HSEsol run on NbW4Mo5 (space group P4/mmm), (110) surface, 8.9 Å film finished: calculated band gap = 0.00 eV
LDA run on Ca1 Cd1 Ge1 (space group P4/nmm, no. 129) finished: calculated band gap = 0.00 eV
GW (G0W0@r2SCAN) run on Ga3 In1 S1 Se2 Te1 (space group Pm, no. 6) finished: calculated band gap = 1.80 eV
GGA-PBEsol run on In6 Mg5 Sr1(0 1 0) surface (space group Cmmm, no. 65), 7.1 Å thick finished: calculated band gap = 0.00 eV
HSE run on Sr4Sb2N (space group I4/mmm), (100) surface, 12.6 Å film finished: calculated band gap = 0.00 eV
HSE run on Co1 Ni3 Pt1(11-20) surface (space group R3m, no. 160), 5.1 Å thick finished: calculated band gap = 0.00 eV
PBEsol+DMFT run on VCl3 (space group C2/m) finished: calculated band gap = 0.48 eV [lab value: VCl3 (R-3): band gap 2.08 eV (film, 1 layer, 4.3 K, scanning tunnelling spectroscopy)]
PBEsol+SOC run on Al1 Fe2(0 0 1) surface (space group I4₁/amd, no. 141), 16.7 Å thick finished: calculated band gap = 0.00 eV